Simulation summary

In4PAs2Sb in Cm; PBEsol; cell parameter a: 14.38 angstrom; b: 4.332 angstrom; unit cell dimension c: 7.511 angstrom; density: 5.492 g/cm³; average nearest-neighbor distance: 2.610 angstrom; conventional unit cell angle β: 100.1 degrees
KHF2 in I4/mcm, #140, +2.4% biaxial strain in the (110) plane; LDA; cell parameter a: 5.488 angstrom; unit cell dimension c: 6.663 angstrom; density: 2.587 g/cm³; average nearest-neighbor distance: 1.524 angstrom; shortest K nearest-neighbour distance: 2.661 angstrom; maximum first-shell bond length around potassium: 2.695 angstrom [experiment: unstrained KHF2 (I4/mcm): a = 5.668, c = 6.801 Å (X-ray diffraction); unstrained KHF2 (α, I4/mcm): density 2.37 g/cm³ (relative density)]